Ir2GeSi [Pmn21] by revPBE -> DOS within ~0.2 eV of EF 0.472 states/eV per atom
rhombohedral Al1 In1 N2 [R-3m] by MACE-MPA-0 (machine-learned potential) -> volume per atom 11 Å³ per atom
Li4SrSe2I2 [P4/mmm], -1% uniaxial strain along [110] by PBEsol -> electron effective mass m* 0.54 m0
rhombohedral Al1 Ga1 In2 O6 [R3], -3% biaxial strain parallel to (0001) by PBE -> E_strain 26.73 meV per atom, average in-plane normal stress (+ tensile, − compressive) -13.09 GPa
trigonal As1 Ga6 P5 [P3m1], +4.5% shear deformation between [0001] and [1-100] by r²SCAN -> static relative permittivity 11
cubic Sn [Fm-3m] by r²SCAN -> volume per atom 27 Å³ per atom [measured: Sn (I41/amd): volume = 27.06 Å³/atom (298 K, diffraction)]
monoclinic C1 Ge1 [Cm] by revPBE (remark: doubtful) -> DOS within ~0.2 eV of EF 0.056 states/eV per atom
rhombohedral Al1 F3 [R-3c], in the CrF3 lattice by PBE (remark: doubtful) -> hole effective mass (harmonic mean over directions) 2.671 m0
monoclinic Mo2 Ta1 W3 [Cm], uniaxial strain ε = -3% along [010] by PBEsol -> DOS within ~0.2 eV of EF 0.414 states/eV per atom, E_strain 15.97 meV per atom, σ (uniaxial, tension positive) -10.56 GPa
rock-salt HfN [Fm-3m], -1.5% biaxial strain in the (001) plane by PET-OMat-S (machine-learned potential) -> E_strain 10.06 meV per atom, average in-plane normal stress (+ tensile, − compressive) -9.613 GPa
HfZrTi2O8 [Pm], -1% uniaxial strain along [001] by PBEsol -> unit cell dimension a 6.264 Å, lattice parameter b 3.898 Å, cell parameter along the c axis 9.165 Å, calculated density 3.662 g cm⁻³, nearest-neighbor distance averaged over all atoms 1.884 Å, minimum distance from Zr to its nearest neighbors 1.963 Å
cubic Ba1 P1 Pt1 [P2_13] by PET-OMAD-S (machine-learned potential) -> volume per atom 23 Å³ per atom
monoclinic Ge3 Sc2 Se3 Te3 [C2/m], under 0.5 GPa pressure by PBE (remark: doubtful: the gap is so narrow that the bands may be inverted) -> hole effective mass (harmonic mean over directions) 0.350 m0
hexagonal Al1 Ga2 N3 [P6_3mc], +1.12% shear deformation between [0001] and [11-20] by PBE+D4 -> electron effective mass m* 0.22 m0
half-Heusler ZrPdSn, -1.5% biaxial strain parallel to (111) by GW (G0W0 from PBE) -> calculated bandgap energy 0.6 eV
tetragonal Cl4 K2 Pd1 [I4/mmm] by PBE (remark: doubtful) -> DOS within ~0.2 eV of EF 0.208 states/eV per atom